Simulation summary

CdMgSTe [R3m, rhombohedral] by PBE+D3(BJ) => calculated energy band gap 0.69 eV
CaC2-type barium peroxide, +1% (110) biaxial strain by HSE06@PBE => calculated energy band gap 3.98 eV
GaAl$_2$As$_3$ [P3m1, trigonal], +2.4% (0001) biaxial strain by GFN1-xTB (tight binding) => E(ε) − E(0) 9.398 meV per atom, mean in-plane normal stress in the tension-positive convention 2.677 GPa
GaScO$_3$ [R3c, rhombohedral] by PBEsol => calculated energy band gap 3.76 eV
Cs$_2$FeGaS$_4$ [C2, monoclinic] by PBE (remark: doubtful) => electron band mass 3.92 m_0
Sr$_2$HfTiO$_6$ [P4/mmm, tetragonal], -1% (100) biaxial strain by PBEsol => reciprocal of the direction-averaged inverse hole effective mass 1.227 m_0, E(ε) − E(0) 3.118 meV per atom, mean in-plane normal stress in the tension-positive convention -3.719 GPa
GeSi5C5Sn [P3m1] by PBE => DOS within ~0.4 eV of E$_F$ 0.145 states/eV per atom
CdZn$_2$PAs [P4mm, tetragonal] by PBEsol => DOS within ~0.2 eV of E$_F$ 0.236 states/eV per atom
Sc$_2$Bi$_2$As$_3$Br$_3$ [C2/m, monoclinic] by PBE+D3(BJ) => ΔH$_f$ -0.90 eV per atom
LaRu$_2$P$_2$ [I4/mmm, tetragonal], -2.4% (110) biaxial strain by r²SCAN => average volume per atom 17.1 Å³/atom
WMoSe4, sheet, +1.5% uniaxial strain along a shortest lattice vector by GLLB-SC => reciprocal of the direction-averaged inverse hole effective mass 0.514 m_0
TaWS2Se2 [P3m1] by LDA+SOC => DOS within ~0.2 eV of E$_F$ 0.409 states/eV per atom
InGaP$_2$ [P3m1, trigonal] by PBE0 => calculated direct gap E$_g$,dir 2.161 eV; vs experiment: InGaP2 (alloy, F-43m): band gap = 1.9 eV (295 K)
cubic CsPbBr3 [Pm-3m], +1% uniaxial strain along [110] by PBE => average volume per atom 43.5 Å³/atom; vs experiment: unstrained CsPbBr3 (Pm-3m): volume = 40.45 Å³/atom (diffraction)
SnGe$_2$SiO$_8$ [Pmmm, orthorhombic], -0.75% (001) biaxial strain by PBE0@PBE => calculated direct gap E$_g$,dir 4.106 eV
Hf3TiO8 [Amm2] by PW91 (remark: doubtful: it includes the strain energy of another functional's geometry) => ΔH$_f$ -3.32 eV per atom
WMoN$_2$ [P3m1, trigonal], shear strain of +1.5% between the [1-100] and [11-20] directions by PBEsol => calculated energy band gap 0.00 eV
GaAlN2 [Pmn21], -1.5% biaxial strain in the (100) plane by PBEsol => lattice parameter a 3.179 Å, lattice constant b 5.368 Å, c 5.016 Å, density 4.839 g/cm^3, avg. NN distance r$_{NN}$ 1.890 Å, shortest bond length from N to its first coordination sphere 1.871 Å
PbZrO$_2$Se [P4mm, tetragonal], +2% (100) biaxial strain by AM05 => reciprocal of the direction-averaged inverse hole effective mass 0.624 m_0
SrAu5 [P6/mmm] by r2SCAN+D3(BJ) (remark: doubtful) => DOS within ~0.2 eV of E$_F$ 0.358 states/eV per atom
MgGeTi2O6 [R3] by HSE06 => calculated energy band gap 2.52 eV
wurtzite gallium arsenide [P6$_3$mc, hexagonal] by GFN1-xTB (tight binding) => average volume per atom 24.1 Å³/atom; vs experiment: GaAs (F-43m): volume = 22.59 Å³/atom (diffraction)
cubic sodium sulfide, +0.5% (001) biaxial strain by PET-OMat-S+D3(BJ) (machine-learned potential) => E(ε) − E(0) 0.220 meV per atom, mean in-plane normal stress in the tension-positive convention 0.312 GPa
Ga$_3$Al$_3$As$_5$Sb [P3m1, trigonal], +2% (0001) biaxial strain, out-of-plane dimension fixed by PBEsol => avg. NN distance r$_{NN}$ 2.486 Å, shortest bond length from Al to its first coordination sphere 2.475 Å, largest Al–ligand distance in the first coordination shell 2.516 Å